Calculated properties

According to Boltzmann equation in r²SCAN, ErLuH₂O₂ (P4̄m2, No. 115) (temperature: 300, grain: 20) has an average lattice thermal conductivity at 300 K from the Boltzmann transport equation with r2SCAN of 30.54 W m⁻¹ K⁻¹, a lattice contribution to the thermal conductivity along the least conducting axis at 300 K, calculated by solving the BTE with the r²SCAN functional of 29.53 W m⁻¹ K⁻¹, a lattice thermal conductivity anisotropy ratio κ_max/κ_min at 300 K (BTE, r2SCAN) of 1.05, a mean relative phonon linewidth at 300 K (BTE, r2SCAN) of 0.90 %, a ratio of coherence conductivity κc to total lattice thermal conductivity κL at 300 K (BTE with the r2SCAN functional) of 0.00 % and a r²SCAN κl,avg at T = 300 K and grain size d = 20 nm of 7.8 W m⁻¹ K⁻¹.
At the Boltzmann equation in r²SCAN level, MgSe₂ (Pnnm, No. 58) (temperature: 300) shows an average lattice thermal conductivity at 300 K from the Boltzmann transport equation with r2SCAN of 6.82 W m⁻¹ K⁻¹, a lattice contribution to the thermal conductivity along the least conducting axis at 300 K, calculated by solving the BTE with the r²SCAN functional of 5.26 W m⁻¹ K⁻¹, a lattice thermal conductivity anisotropy ratio κ_max/κ_min at 300 K (BTE, r2SCAN) of 1.69, a mean relative phonon linewidth at 300 K (BTE, r2SCAN) of 1.64 % and a ratio of coherence conductivity κc to total lattice thermal conductivity κL at 300 K (BTE with the r2SCAN functional) of 1.44 %.
According to Boltzmann equation in r²SCAN, ScS₂ (C2/m, No. 12) (temperature: 300) has an average lattice thermal conductivity at 300 K from the Boltzmann transport equation with r2SCAN of 7.82 W m⁻¹ K⁻¹, a lowest directional κL at 300 K (r2SCAN) of 3.73 W m⁻¹ K⁻¹, a lattice thermal conductivity anisotropy κ_max/κ_min at 300 K (r2SCAN) of 2.7, an average frequency-normalised phonon broadening at 300 K at the r2SCAN level of 1.6 % and a ratio of coherence conductivity κc to total lattice thermal conductivity κL at 300 K (BTE with the r2SCAN functional) of 2.22 %.
According to Boltzmann equation in r²SCAN+rVV10, Ag₂CdGeTe₄ (I4̄, No. 82) (temperature: 300) has an average lattice thermal conductivity at 300 K from the Boltzmann transport equation with r2SCAN of 0.77 W m⁻¹ K⁻¹, a lattice contribution to the thermal conductivity along the least conducting axis at 300 K, calculated by solving the BTE with the r²SCAN functional of 0.73 W m⁻¹ K⁻¹, a lattice thermal conductivity anisotropy ratio κ_max/κ_min at 300 K (BTE, r2SCAN) of 1.07, a mean relative phonon linewidth at 300 K (BTE, r2SCAN) of 5.41 % and a ratio of coherence conductivity κc to total lattice thermal conductivity κL at 300 K (BTE with the r2SCAN functional) of 12.91 %.
At the Boltzmann equation in r²SCAN level, AlTaO4 (I41md) (temperature: 300) shows an average lattice thermal conductivity at 300 K from the Boltzmann transport equation with r2SCAN of 10.84 W m⁻¹ K⁻¹, a lattice contribution to the thermal conductivity along the least conducting axis at 300 K, calculated by solving the BTE with the r²SCAN functional of 10.66 W m⁻¹ K⁻¹, a lattice thermal conductivity anisotropy ratio κ_max/κ_min at 300 K (BTE, r2SCAN) of 1.03, a mean relative phonon linewidth at 300 K (BTE, r2SCAN) of 1.90 % and a ratio of coherence conductivity κc to total lattice thermal conductivity κL at 300 K (BTE with the r2SCAN functional) of 4.46 %. As measured, AlTaO4 (C2/m) has a thermal conductivity of 3.9 W/(m K) (polycrystal, 94.5% dense, 298 K, laser flash with DSC heat capacity).
According to Boltzmann equation in r²SCAN, AgCuSiTe₃ (Cc, No. 9) (temperature: 300) has an average lattice thermal conductivity at 300 K from the Boltzmann transport equation with r2SCAN of 1.70 W m⁻¹ K⁻¹, a lattice contribution to the thermal conductivity along the least conducting axis at 300 K, calculated by solving the BTE with the r²SCAN functional of 1.62 W m⁻¹ K⁻¹, a lattice thermal conductivity anisotropy ratio κ_max/κ_min at 300 K (BTE, r2SCAN) of 1.11, a mean relative phonon linewidth at 300 K (BTE, r2SCAN) of 3.55 % and a ratio of coherence conductivity κc to total lattice thermal conductivity κL at 300 K (BTE with the r2SCAN functional) of 6.07 %.
According to Boltzmann equation in r²SCAN+rVV10, Pb3Ge10Te10S3 (R3) (temperature: 300) has an average lattice thermal conductivity at 300 K from the Boltzmann transport equation with r2SCAN of 0.85 W m⁻¹ K⁻¹, a lattice contribution to the thermal conductivity along the least conducting axis at 300 K, calculated by solving the BTE with the r²SCAN functional of 0.59 W m⁻¹ K⁻¹, a lattice thermal conductivity anisotropy ratio κ_max/κ_min at 300 K (BTE, r2SCAN) of 1.67, a mean relative phonon linewidth at 300 K (BTE, r2SCAN) of 3.00 % and a ratio of coherence conductivity κc to total lattice thermal conductivity κL at 300 K (BTE with the r2SCAN functional) of 24.09 %.
At the Boltzmann equation in r²SCAN level, CuAgP₄ (P2₁/c, No. 14) (temperature: 300) shows an average lattice thermal conductivity at 300 K from the Boltzmann transport equation with r2SCAN of 1.05 W m⁻¹ K⁻¹, a lattice contribution to the thermal conductivity along the least conducting axis at 300 K, calculated by solving the BTE with the r²SCAN functional of 0.80 W m⁻¹ K⁻¹, a lattice thermal conductivity anisotropy ratio κ_max/κ_min at 300 K (BTE, r2SCAN) of 1.60, a mean relative phonon linewidth at 300 K (BTE, r2SCAN) of 3.20 % and a ratio of coherence conductivity κc to total lattice thermal conductivity κL at 300 K (BTE with the r2SCAN functional) of 18.00 %.
At the Boltzmann equation in r²SCAN+rVV10 level, HgS (Pnma) (temperature: 300) shows an average lattice thermal conductivity at 300 K from the Boltzmann transport equation with r2SCAN of 1.40 W m⁻¹ K⁻¹, a lattice contribution to the thermal conductivity along the least conducting axis at 300 K, calculated by solving the BTE with the r²SCAN functional of 0.74 W m⁻¹ K⁻¹, a lattice thermal conductivity anisotropy ratio κ_max/κ_min at 300 K (BTE, r2SCAN) of 3.43, a mean relative phonon linewidth at 300 K (BTE, r2SCAN) of 5.41 % and a ratio of coherence conductivity κc to total lattice thermal conductivity κL at 300 K (BTE with the r2SCAN functional) of 7.92 %.
At the Boltzmann equation in r²SCAN level, Sr6AuAl7O16 (I-42d) (temperature: 300) shows an average lattice thermal conductivity at 300 K from the Boltzmann transport equation with r2SCAN of 2.76 W m⁻¹ K⁻¹, a lattice contribution to the thermal conductivity along the least conducting axis at 300 K, calculated by solving the BTE with the r²SCAN functional of 2.67 W m⁻¹ K⁻¹, a lattice thermal conductivity anisotropy ratio κ_max/κ_min at 300 K (BTE, r2SCAN) of 1.10, an average frequency-normalised phonon broadening at 300 K at the r2SCAN level of 1.8 % and a r2SCAN coherence fraction κC/(κP + κC) at 300 K of 21 %.
At the Boltzmann equation in r²SCAN level, tribarium diarsenate (R3̄m, No. 166) (temperature: 300) shows an average lattice thermal conductivity at 300 K from the Boltzmann transport equation with r2SCAN of 1.42 W m⁻¹ K⁻¹, a lattice contribution to the thermal conductivity along the least conducting axis at 300 K, calculated by solving the BTE with the r²SCAN functional of 1.37 W m⁻¹ K⁻¹, a lattice thermal conductivity anisotropy ratio κ_max/κ_min at 300 K (BTE, r2SCAN) of 1.11, a mean relative phonon linewidth at 300 K (BTE, r2SCAN) of 4.45 % and a ratio of coherence conductivity κc to total lattice thermal conductivity κL at 300 K (BTE with the r2SCAN functional) of 19.12 %.
According to Boltzmann equation in r²SCAN, CoAl(BO₃)₂ (P2/c, No. 13) (temperature: 300, grain: 20) has an average lattice thermal conductivity at 300 K from the Boltzmann transport equation with r2SCAN of 42.96 W m⁻¹ K⁻¹, a lattice contribution to the thermal conductivity along the least conducting axis at 300 K, calculated by solving the BTE with the r²SCAN functional of 39.04 W m⁻¹ K⁻¹, a lattice thermal conductivity anisotropy ratio κ_max/κ_min at 300 K (BTE, r2SCAN) of 1.19, a mean relative phonon linewidth at 300 K (BTE, r2SCAN) of 0.49 %, a ratio of coherence conductivity κc to total lattice thermal conductivity κL at 300 K (BTE with the r2SCAN functional) of 1.11 % and a r²SCAN κl,avg at T = 300 K and grain size d = 20 nm of 12.2 W m⁻¹ K⁻¹.
According to Boltzmann equation in r²SCAN+rVV10, Se5S (C2) (temperature: 300) (remark: relaxed again to a volume 9% smaller than its try's) has an average lattice thermal conductivity at 300 K from the Boltzmann transport equation with r2SCAN of 1.48 W m⁻¹ K⁻¹, a lattice contribution to the thermal conductivity along the least conducting axis at 300 K, calculated by solving the BTE with the r²SCAN functional of 0.69 W m⁻¹ K⁻¹, a lattice thermal conductivity anisotropy ratio κ_max/κ_min at 300 K (BTE, r2SCAN) of 4.24, a mean relative phonon linewidth at 300 K (BTE, r2SCAN) of 3.08 % and a ratio of coherence conductivity κc to total lattice thermal conductivity κL at 300 K (BTE with the r2SCAN functional) of 7.04 %.
At the Boltzmann equation in r²SCAN+rVV10 level, Au₃TaTe₄ (P4̄3m, No. 215) (temperature: 300) shows an average lattice thermal conductivity at 300 K from the Boltzmann transport equation with r2SCAN of 1.82 W m⁻¹ K⁻¹, a lattice contribution to the thermal conductivity along the least conducting axis at 300 K, calculated by solving the BTE with the r²SCAN functional of 1.82 W m⁻¹ K⁻¹, a lattice thermal conductivity anisotropy ratio κ_max/κ_min at 300 K (BTE, r2SCAN) of 1.00, a mean relative phonon linewidth at 300 K (BTE, r2SCAN) of 3.01 % and a ratio of coherence conductivity κc to total lattice thermal conductivity κL at 300 K (BTE with the r2SCAN functional) of 2.67 %.
At the Boltzmann equation in r²SCAN level, SrTi2O5 (Pmmn) (temperature: 300) shows an average lattice thermal conductivity at 300 K from the Boltzmann transport equation with r2SCAN of 7.03 W m⁻¹ K⁻¹, a lowest directional κL at 300 K (r2SCAN) of 4.26 W m⁻¹ K⁻¹, a lattice thermal conductivity anisotropy κ_max/κ_min at 300 K (r2SCAN) of 2.5, an average frequency-normalised phonon broadening at 300 K at the r2SCAN level of 1.6 % and a ratio of coherence conductivity κc to total lattice thermal conductivity κL at 300 K (BTE with the r2SCAN functional) of 4.96 %.
At the Boltzmann equation in r²SCAN level, HgZnBe2S4 (I-42m) (temperature: 300) shows an average lattice thermal conductivity at 300 K from the Boltzmann transport equation with r2SCAN of 6.39 W m⁻¹ K⁻¹, an average frequency-normalised phonon broadening at 300 K at the r2SCAN level of 1.7 % and a ratio of coherence conductivity κc to total lattice thermal conductivity κL at 300 K (BTE with the r2SCAN functional) of 2.73 %.
According to Boltzmann equation in r²SCAN, hafnium dioxide (Pbca, No. 61) (temperature: 300) has an average lattice thermal conductivity at 300 K from the Boltzmann transport equation with r2SCAN of 10.79 W m⁻¹ K⁻¹, a lowest directional κL at 300 K (r2SCAN) of 9.90 W m⁻¹ K⁻¹, a lattice thermal conductivity anisotropy ratio κ_max/κ_min at 300 K (BTE, r2SCAN) of 1.18, a mean relative phonon linewidth at 300 K (BTE, r2SCAN) of 1.49 % and a ratio of coherence conductivity κc to total lattice thermal conductivity κL at 300 K (BTE with the r2SCAN functional) of 4.55 %. In experiments on HfO2 (phase not stated), the thermal conductivity is 1.73 W/(m K) (ceramic).
At the Boltzmann equation in r²SCAN level, TlCuHfS3 (Cmcm) (temperature: 300) shows an average lattice thermal conductivity at 300 K from the Boltzmann transport equation with r2SCAN of 1.49 W m⁻¹ K⁻¹, a lattice contribution to the thermal conductivity along the least conducting axis at 300 K, calculated by solving the BTE with the r²SCAN functional of 0.37 W m⁻¹ K⁻¹, a lattice thermal conductivity anisotropy ratio κ_max/κ_min at 300 K (BTE, r2SCAN) of 5.93, a mean relative phonon linewidth at 300 K (BTE, r2SCAN) of 5.20 % and a ratio of coherence conductivity κc to total lattice thermal conductivity κL at 300 K (BTE with the r2SCAN functional) of 12.00 %.
At the Boltzmann equation in r²SCAN level, Sr₂CaNb₄O₈Te (P2₁/m, No. 11) (temperature: 300) shows an average lattice thermal conductivity at 300 K from the Boltzmann transport equation with r2SCAN of 7.48 W m⁻¹ K⁻¹, a lowest directional κL at 300 K (r2SCAN) of 1.82 W m⁻¹ K⁻¹, a lattice thermal conductivity anisotropy κ_max/κ_min at 300 K (r2SCAN) of 5.7, an average frequency-normalised phonon broadening at 300 K at the r2SCAN level of 0.9 % and a ratio of coherence conductivity κc to total lattice thermal conductivity κL at 300 K (BTE with the r2SCAN functional) of 5.19 %.
According to Boltzmann equation in r²SCAN+rVV10, MgAl3SiN5 (P21) (temperature: 300) has an average lattice thermal conductivity at 300 K from the Boltzmann transport equation with r2SCAN of 107.67 W m⁻¹ K⁻¹, a minimum over directions of the lattice thermal conductivity (LTC) at 300 K using r²SCAN with a dispersion correction of 100.60 W m⁻¹ K⁻¹, a lattice thermal conductivity anisotropy ratio κ_max/κ_min at 300 K (BTE, r2SCAN) of 1.17, a mean relative phonon linewidth at 300 K (BTE, r2SCAN) of 0.26 % and a ratio of coherence conductivity κc to total lattice thermal conductivity κL at 300 K (BTE with the r2SCAN functional) of 0.74 %.
At the Boltzmann equation in r²SCAN+rVV10 level, Se₂S (C2, No. 5) (temperature: 300) (remark: relaxed again to a volume 9% smaller than its try's) shows an average lattice thermal conductivity at 300 K from the Boltzmann transport equation with r2SCAN of 1.77 W m⁻¹ K⁻¹, a lattice contribution to the thermal conductivity along the least conducting axis at 300 K, calculated by solving the BTE with the r²SCAN functional of 0.63 W m⁻¹ K⁻¹, a lattice thermal conductivity anisotropy ratio κ_max/κ_min at 300 K (BTE, r2SCAN) of 6.03, a mean relative phonon linewidth at 300 K (BTE, r2SCAN) of 3.00 % and a ratio of coherence conductivity κc to total lattice thermal conductivity κL at 300 K (BTE with the r2SCAN functional) of 2.82 %.
At the Boltzmann equation in r²SCAN+rVV10 level, beta-trimagnesium diarsenide (P3̄m1, No. 164) (temperature: 300) shows an average lattice thermal conductivity at 300 K from the Boltzmann transport equation with r2SCAN of 2.26 W m⁻¹ K⁻¹, a lattice contribution to the thermal conductivity along the least conducting axis at 300 K, calculated by solving the BTE with the r²SCAN functional of 2.15 W m⁻¹ K⁻¹, a lattice thermal conductivity anisotropy ratio κ_max/κ_min at 300 K (BTE, r2SCAN) of 1.16, a mean relative phonon linewidth at 300 K (BTE, r2SCAN) of 4.03 % and a ratio of coherence conductivity κc to total lattice thermal conductivity κL at 300 K (BTE with the r2SCAN functional) of 8.61 %.
At the Boltzmann equation in r²SCAN level, PbRh2O4 (P21/m) (temperature: 300) shows an average lattice thermal conductivity at 300 K from the Boltzmann transport equation with r2SCAN of 13.21 W m⁻¹ K⁻¹, a lowest directional κL at 300 K (r2SCAN) of 2.80 W m⁻¹ K⁻¹, a lattice thermal conductivity anisotropy κ_max/κ_min at 300 K (r2SCAN) of 6.8, an average frequency-normalised phonon broadening at 300 K at the r2SCAN level of 1.1 % and a ratio of coherence conductivity κc to total lattice thermal conductivity κL at 300 K (BTE with the r2SCAN functional) of 3.06 %.
According to Boltzmann equation in r²SCAN, ZrMo2N4 (Cc) (temperature: 300) has an average lattice thermal conductivity at 300 K from the Boltzmann transport equation with r2SCAN of 20.32 W m⁻¹ K⁻¹, a lattice contribution to the thermal conductivity along the least conducting axis at 300 K, calculated by solving the BTE with the r²SCAN functional of 15.43 W m⁻¹ K⁻¹, a lattice thermal conductivity anisotropy ratio κ_max/κ_min at 300 K (BTE, r2SCAN) of 1.63, a mean relative phonon linewidth at 300 K (BTE, r2SCAN) of 0.38 % and a ratio of coherence conductivity κc to total lattice thermal conductivity κL at 300 K (BTE with the r2SCAN functional) of 0.80 %.